Simulation summary

At the r2SCAN level, monoclinic O6Ta2V (C2/m, No. 12) shows a volume of 12.5 Å3/atom. Experimentally, O6Ta2V (P42/mnm) has a volume of 11.05 Å³/atom (diffraction).
At the HISS level, the (110) face of orthorhombic Al2B2Fe3 (Cmmm, No. 65) (5.7 Å thick) (remark: doubtful: it includes the strain energy of another functional's geometry) shows a γ_surf of 2.24 J/m2.
According to r2SCAN+rVV10, a Mn-on-Ni substitution in hexagonal Nb3NiS6 (P6322, No. 182) (site fraction 1/4) has an electronic density of states near the Fermi level (within about 0.4 eV) of 0.388 states/eV per atom, a near-EF spin polarization of 19.17 %, a net spin magnetic moment per cell of 9.168 μB and a max. atomic spin moment ms of 4.208 μB.
According to PET-OMAD-S (machine-learned potential), a W-on-Nb substitution (site 1 of 5) in tetragonal MoNb14Rh (P4/mmm, No. 123) (site fraction 1/28) has a ΔE_sub of -0.03 eV.
According to r2SCAN, the (110) face of monoclinic Mg2O7V2 (C2/m, No. 12) (15.1 Å thick) has a computed lowest direct band-gap energy E_dir of 3.091 eV.
According to r2SCAN+D3(BJ), the (100) face of orthorhombic MgSe2Zn (Pmn21, No. 31) (4.1 Å thick) has an electron affinity of 3.09 eV.
According to r2SCAN+SOC, a neutral vacant Ca site in monoclinic As4CaY2Zr (P2/m, No. 10) (32-atom supercell) has an electronic density of states near the Fermi level (within about 0.4 eV) of 0.274 states/eV per atom.
According to r2SCAN+rVV10, a Sn-on-Ge substitution (site 2 of 3) in triclinic Ge3Sb2SeTe5 (P1, No. 1) (site fraction 1/9) has a unit-cell edge length a of 4.175 Å, a lattice parameter b of 4.173 Å, a c-axis lattice parameter of 21.34 Å, an average distance from the impurity site to the 3 nearest atoms of 2.944 Å and a per-atom volume change ΔV/V0 of 1.216 %.